DFT results

According to r2SCAN+rVV10, U2OSe2 (space group P212121) has a formation energy from the elements of -2.21 eV per atom.
According to DFT-r2SCAN, Sc2Pt2Sn (space group P4/mbm) has a ρ of 10.47 g cm⁻³, a ΔE vs. competing phases of 35 meV per atom, a cohesive energy per atom of 5.69 eV per atom and a total density of states (TDOS) at EF of 0.50 per eV per atom.
According to DFT-PBE, ZrO2 (space group Pmma) has a volume per atom of 22.7 A^3/atom. As measured, ZrO2 (P21/c) has a volume of 11.73 Å³/atom (298 K, diffraction).
At the r2SCAN+U level, monoclinic BiMnO3 (space group C2/c) shows a calculated band gap Eg of 0.31 eV. Experiment gives it a band gap of 0.9 eV (monoclinic distorted perovskite, powder, soft X-ray emission and absorption).
According to DFT-PBE, HoPdSi (space group Pnma) has a ρ of 8.86 g cm⁻³, a ΔE vs. competing phases of 20 meV per atom and a total density of states (TDOS) at EF of 0.50 per eV per atom.
According to r2SCAN+U, CaNiCo3O8 (space group R-3m) has a calculated minimum direct band gap of 0.72 eV.
According to DFT-r2SCAN, La3Cu2Br2 (space group P-3m1) has a formation energy from the elements of -0.96 eV per atom.
According to DFT-r2SCAN, NaRuO3 (space group R-3c) has a ρ of 5.31 g cm⁻³ and a cohesive energy per atom of 4.55 eV per atom.
According to DFT-r2SCAN, NbAuZn (space group P-6m2) has a G of 62.6 GPa and a Young's modulus of 167 GPa.
At the r2SCAN+rVV10 level, Ba2CoSe4 (space group P2/m) shows a net magnetic moment μ of 0.00 Bohr magnetons per atom.
According to DFT-r2SCAN, ZrNi2Be3 (space group P6/mmm) has a volume per atom of 11.3 A^3/atom.
At the DFT-PBE level, DyIrSb (space group Pnma) shows a volume per atom of 21.4 A^3/atom.
According to r2SCAN+rVV10, YCoTe (space group F-43m) has a ρ of 7.52 g cm⁻³, a ΔE vs. competing phases of 323 meV per atom and a cohesive energy per atom of 4.68 eV per atom.
According to DFT-PBE, RbCdCl3 (space group Pnma) has a formation energy from the elements of -1.51 eV per atom. As measured, it has a formation enthalpy of -856.3 kJ/mol (by solution calorimetry).
At the DFT-r2SCAN level, TlI (space group Fm-3m) shows a volume per atom of 43.9 A^3/atom. In the lab, TlI (Pm-3m) shows a volume of 36.99 Å³/atom (diffraction).
At the r2SCAN with spin-orbit coupling level, PbBrF (space group Pnma) shows a r2SCAN spin splitting at the valence band maximum of 0.000 meV, an αR (VBM, r2SCAN) of 0.00 eV Å, a r2SCAN spin splitting at the conduction band minimum of 0.000 meV, a r2SCAN Rashba coefficient αR at the CBM of 0.00 eV Å and a valley splitting Δv of the valence band edge at the r²SCAN level of 0.000 meV.
According to DFT-PBE, HfTa2O7 (space group Aem2) has a ρ of 10.40 g cm⁻³, a ΔE vs. competing phases of 148 meV per atom and a cohesive energy per atom of 7.33 eV per atom.
According to DFT-PBE, CaCd2As2 (space group P-3m1) has a formation energy from the elements of -0.60 eV per atom.
At the DFT-PBE level, SmPdPb (space group P-62m) shows a ρ of 10.72 g cm⁻³, a ΔE vs. competing phases of -48 meV per atom and a total density of states (TDOS) at EF of 0.45 per eV per atom.
At the DFT-r2SCAN level, HfMo2Te2O12 (space group P-421c) shows a formation energy from the elements of -1.99 eV per atom.
According to DFT-r2SCAN, Mg6Cu7Al3Si2 (space group C2/m) has a formation energy from the elements of -0.20 eV per atom.
According to DFT-r2SCAN, EuPt2As2 (space group P4/nmm) has a formation energy from the elements of -0.88 eV per atom.
At the DFT-PBE level, KOs2O6 (space group C2/m) shows a volume per atom of 15.2 A^3/atom. Experimentally, KOs2O6 (Fd-3m) has a volume of 14.25 Å³/atom (diffraction).
At the r2SCAN+U level, RbLi2NiF6 (space group P-1) shows a ρ of 3.53 g cm⁻³ and a ΔE vs. competing phases of 80 meV per atom.
According to DFT-PBE, Co5Pd13Sn2 (space group P4/mmm) has a formation energy from the elements of -0.14 eV per atom.
According to DFT-r2SCAN, LiCuAl2Se4 (space group I-4) has a net magnetic moment μ of 0.00 Bohr magnetons per atom.
According to DFT-HSE06, Cu2SiS3 (space group Imm2) has a net magnetic moment μ of 0.00 Bohr magnetons per atom.
According to DFT-r2SCAN, FeSi2 (space group Cmce) has an electronic contribution to the dielectric constant from r2SCAN of 21.01. Measurements on it find an electronic permittivity of 27.6 (298 K).
According to DFT-r2SCAN, NaNb3O6 (space group C2/m) has a formation energy from the elements of -2.47 eV per atom.
According to DFT-r2SCAN, Rb3Na2Y5O10 (space group P-1) has a volume per atom of 16.3 A^3/atom.
According to the free ion's multiplets, Eu2BeZnSi2 (space group Pmmn) has an effective magnetic moment of the free f ion at 300 K of 7.9 μ_B.
According to r2SCAN+U, Fe2O3 (space group Cmc21) has an energy gain of noncollinear order over the lowest collinear state of 0.0 meV per magnetic atom, an energy gain of noncollinear order at fixed geometry of 0.0 meV per magnetic atom, an energy gain of noncoplanar order over the lowest coplanar or collinear state of 0.0 meV per magnetic atom, an energy gain of the lowest magnetic state found (collinear or noncollinear) over the trial's own order of 0.0 meV per magnetic atom, a resultant moment per magnetic site with spin orientations relaxed of 0.00 μ_B and a magnetisation μ₀M with spins free to rotate of 0.00 T.